Simulation summary

Formula	Space group	Method	Result	measured
AuKSb	P6₃/mmc	DFT (r2SCAN)	density 6.19 g/cm³; energy above competing phases 37 meV/atom; cohesive energy 2.72 eV/atom; states at Fermi level 0.56 per eV per atom	-
HgPtRb₂	Fm3̄m	DFT (r2SCAN)	formation energy 0.0 eV per atom	-
MoLuO₄Cl	P1̄	DFT (r2SCAN)	density 5.25 g/cm³; energy above competing phases -19 meV/atom; cohesive energy 5.93 eV/atom	-
gypsum (CaSO₄·2H₂O)	-	DFT (r2SCAN)	volume 10 Å³ per atom	volume 10.33 Å³/atom (300 K, diffraction)
NaBiCu2O4	Cmcm	DFT (r2SCAN)	largest atomic moment 0.50 μB; magnetisation 0.00 T; lead of parallel spins over the best other order -85 meV per magnetic atom	-
Ca3Co5O10	P-1	r2SCAN+U	largest atomic moment 2.54 μB; magnetisation 0.18 T; lead of parallel spins over the best other order 378 meV per magnetic atom	-
ZnCs₂Cl₂F₂	Pnma	r2SCAN+rVV10	volume 26 Å³ per atom	-
MnP₂O₆	C2	DFT (PBE)	formation energy -2.0 eV per atom	-